Computed values

r2SCAN run on SnSi2 in Pmna, +1% uniaxial strain along [010] finished: lattice parameter a = 4.026 Å, unit cell dimension b = 12.67 Å, lattice constant c = 5.697 Å, crystallographic density Dx = 3.996 g/cm3, avg. NN distance rNN = 2.446 Å, minimum distance from Sn to its nearest neighbors = 2.596 Å
r²SCAN+rVV10 run on orthorhombic Ni2AgSn in No. 40, pressure: 6 GPa finished: electronic DOS in a window of about ±0.2 eV centered on the Fermi energy = 0.584 states/eV per atom
SevenNet-0 (machine-learned potential) run on tetragonal MgV4Co5 in No. 123 (remark: without LO-TO splitting) finished: highest-frequency Γ mode without LO–TO splitting = 297 cm-1
PBE+U run on orthorhombic TaRuMn2O8 in No. 44 finished: lattice parameter a = 6.699 Å, unit cell dimension b = 6.775 Å, lattice constant c = 5.980 Å
PET-OMat-S (machine-learned potential) run on trigonal Nb4Mo3Ni2 in No. 164 finished: Hill shear modulus = 49.66 GPa, Young's modulus (Voigt–Reuss–Hill average) = 137.1 GPa, elastic constant C11 = 269.0 GPa, elastic constant C12 = 157.3 GPa, elastic constant C13 = 147.8 GPa, elastic constant C33 = 267.4 GPa
r2SCAN run on triclinic TaV3Cu2 in No. 1 finished: mean atomic volume = 13.6 Å³/atom
HSE06 run on trigonal SnMn2F6 in No. 162 finished: crystallographic density Dx = 4.127 g/cm3, avg. NN distance rNN = 2.163 Å, lattice parameter a = 5.598 Å, lattice constant c = 5.078 Å, average Sn-site bond length (6 nearest neighbors) = 2.437 Å
PET-OMat-S (machine-learned potential) run on TiHg in P4/nmm finished: formation energy per atom = 0.00 eV per atom
PBEsol run on trigonal TiRuPd2Si5 in No. 156 finished: reflectance (589 nm) = 51.89 %, optical constant n at 589 nm = 3.122, absorption index k at 589 nm = 2.994, optical constant n at 193 nm = 1.694, absorption index k at 193 nm = 2.455
PBEsol run on ZrZnSnAl in Pmmm finished: lowest q = 0 optical phonon frequency ν_opt (minus sign if imaginary) = 120.5 cm-1
r2SCAN run on Cs2UO2Cl4 in C2/m, +3% biaxial strain in the (010) plane (remark: without LO-TO splitting) finished: highest-frequency Γ mode without LO–TO splitting = 906 cm-1 [experiment: unstrained Cs2UO2Cl4 (C2/m): highest zone-centre phonon 922 cm⁻¹ (infrared spectroscopy)]
HSE06 run on Mg2NaAlSe4 in I-42m, on the lattice of Mg2AgAlSe4 finished: theoretical band-gap energy = 3.76 eV
PBEsol run on tetragonal Ca2LuPt7P3 in No. 119 finished: electronic DOS in a window of about ±0.4 eV centered on the Fermi energy = 0.311 states/eV per atom
PBEsol run on triclinic Pd3P2O8 in No. 2 finished: lowest q = 0 optical phonon frequency ν_opt (minus sign if imaginary) = 104.4 cm-1
r2SCAN run on ScPt5In2 in I4/mmm finished: electronic DOS in a window of about ±0.2 eV centered on the Fermi energy = 0.264 states/eV per atom
r2SCAN run on monoclinic CaLaY2Te4 in No. 10, ε_[001] = -0.8%, uniaxial finished: mean atomic volume = 31.1 Å³/atom
r2SCAN run on FeAuSb4 in P2/m, +3% biaxial strain in the (001) plane, other dimensions held finished: avg. NN distance rNN = 2.581 Å, minimum distance from Fe to its nearest neighbors = 2.474 Å, maximum first-shell bond length around iron = 2.612 Å
MACE-MPA-0 (machine-learned potential) run on rhombohedral Ta3Nb4C2N5 in No. 160, pressure: 8 GPa finished: mean atomic volume = 10.9 Å³/atom
MS-PBEl run on tetragonal TiNiAl2 in No. 123 finished: electronic DOS in a window of about ±0.2 eV centered on the Fermi energy = 0.467 states/eV per atom, mean Fermi speed = 4.334 10⁵ m/s
MS1 run on hexagonal Mg3La3Pt2Pd in No. 189, ε_biax = +1% in the (0001) plane finished: electronic DOS in a window of about ±0.2 eV centered on the Fermi energy = 0.712 states/eV per atom, strain energy Es = 1.159 meV/atom, mean biaxial stress (tension positive) = 0.755 GPa
evGW0@r²SCAN run on NaCaLaBr6 in P3 finished: theoretical lowest direct bandgap = 6.736 eV
EAM (force field) run on tetragonal W3Pd2 in No. 139, ε_biax = +3% in the (110) plane (remark: doubtful: this method may have relaxed the cell to another structure than the given one) finished: mean atomic volume = 15.6 Å³/atom
r2SCAN run on tetragonal TiFe2Sn in No. 123 (remark: without LO-TO splitting) finished: highest-frequency Γ mode without LO–TO splitting = 305 cm-1
PET-MAD-S 1.6 (machine-learned potential) run on orthorhombic ordered ZnS0.25Se0.5Te0.25 in No. 25 (remark: without LO-TO splitting) finished: highest-frequency Γ mode without LO–TO splitting = 297 cm-1
r2SCAN run on Tl-2212 (Ba2CaCu2Tl2O8), pressure: 12 GPa finished: electronic DOS in a window of about ±0.4 eV centered on the Fermi energy = 0.145 states/eV per atom
PET-OMat-S (machine-learned potential) run on ZrCo6P4 in P-6m2, +1.2% biaxial strain in the (10-10) plane finished: strain energy Es = 3.793 meV/atom, mean biaxial stress (tension positive) = 4.322 GPa
HSE06@PBE run on AgAlZr2O6 in Pmm2 finished: theoretical band-gap energy = 3.12 eV
PET-OMat-S (machine-learned potential) run on hexagonal TiPdGe in No. 189, ε_[1-100] = +1%, uniaxial finished: strain energy Es = 0.623 meV/atom, uniaxial stress (tension positive) = 1.244 GPa
HSE06 run on orthorhombic V6MnCo in No. 38 finished: theoretical band-gap energy = 0.00 eV
PBEsol run on tetragonal MgMnCu4Zn2 in No. 123, ε_biax = +1.5% in the (100) plane finished: electronic DOS in a window of about ±0.4 eV centered on the Fermi energy = 0.366 states/eV per atom, largest atomic spin magnetic moment = 3.429 Bohr magnetons, strain energy Es = 3.404 meV/atom, mean biaxial stress (tension positive) = 2.916 GPa
r²SCAN+rVV10 run on trigonal As2PTe3 in No. 164 finished: electronic DOS in a window of about ±0.4 eV centered on the Fermi energy = 0.192 states/eV per atom
PBEsol run on orthorhombic VFeCoPt in No. 47 (remark: doubtful) finished: Poisson's ratio (Hill) = 0.240, longitudinal sound velocity vl (polycrystalline) = 5.873 km/s, speed of sound (shear waves, polycrystal) = 3.435 km/s, θD from the mean sound velocity = 493.9 K